| Compound | Symmetry | System | Method | Remark | Result | expt. |
|---|---|---|---|---|---|---|
| Ga4AlInN6 | Cmmm | +1.6% uniaxial strain along [001], other dimensions held | GLLB-SC | - | calculated VBM–CBM gap 1.12 eV | - |
| ordered Cd0.25Zn0.75O | R-3m | -1% biaxial strain in the (0001) plane | DFT-r2SCAN | - | calculated minimum direct band gap 0.894 eV | Cd0.25Zn0.75O (alloy, P63mc): band gap = 2.46 eV (film, near-band-edge luminescence) |
| Co4AgFe | Pmm2 | - | MACE-MPA-0 (machine-learned potential) | - | E_form 0.18 eV atom⁻¹ | - |
| SrGeF6 | Fm-3m | - | DFT-PBEsol | without LO-TO splitting | highest optical phonon frequency at Γ 654 cm^-1 | - |
| TiTaCo | Fmmm | - | DFT-r2SCAN | - | D(E) averaged from about 0.2 eV below to about 0.2 eV above E_F 1.063 states/eV per atom | - |
| Ti2FePtNi4Pd4 | P1 | on the lattice of Mn2FePtNi4Pd4 | DFT-r2SCAN | - | magnetization M 0.43 Bohr magnetons per atom | - |
| ordered Tl2Se2.5Te0.5 | I4/m | - | PET-OMat-S (machine-learned potential) | - | mean atomic volume 28.9 Å³ per atom | - |
| NbGe7C8 | P3m1 | - | PET-OMat-S (machine-learned potential) | without LO-TO splitting | highest optical phonon frequency at Γ 743 cm^-1 | - |
| Ag3SO4F | P-43m | - | SevenNet-0 (machine-learned potential) | - | aggregate compressional wave velocity V_P 3.193 km s⁻¹; transverse elastic wave velocity in the polycrystal 0.640 km s⁻¹; θ_D from elastic constants 88.92 K | - |
| In4NP3 | P3m1 | - | PET-OMat-S (machine-learned potential) | - | Hill shear modulus 30.77 GPa; E_VRH 79.79 GPa; C11 106.0 GPa; C12 47.03 GPa; C13 37.47 GPa; C33 133.2 GPa | - |
| BaNiSe3 | P63/mmc | - | PET-OMAD-S (machine-learned potential) | - | wavenumber of the lowest-lying optical phonon at the Brillouin zone centre (negative if imaginary) 35.99 cm^-1 | - |
| Ag5SbS4 | C2/m | +2% uniaxial strain along [100] | SOGGA | - | calculated VBM–CBM gap 0.00 eV | unstrained Ag5SbS4 (stephanite, Cmc21): band gap = 1.6 eV |
| tetragonal YC2 | - | -2% uniaxial strain along [110] | DFT (LDA) | - | mean atomic volume 12.8 Å³ per atom | unstrained YC2 (I4/mmm): volume = 13.95 Å³/atom (diffraction) |
| Ta6CrMo5 | Immm | +3% biaxial strain in the (010) plane, other dimensions held | CHGNet 0.3.0 (machine-learned potential) | - | strain energy per atom 33.79 meV/atom; mean in-plane normal stress in the tension-positive convention 10.11 GPa | - |
| ordered KGaS1.5Se0.5 | R3m | - | r2SCAN+D3(BJ) | - | theoretical density 2.766 g/cm^3; mean distance to the closest neighbouring atom 2.415 Å; lattice parameter along the a axis 3.895 Å; c 53.86 Å; average K-site bond length (4 nearest neighbors) 3.117 Å | - |
| Ru8Ni | I4/mmm | - | DFT-PBEsol | - | E_form 0.11 eV atom⁻¹ | - |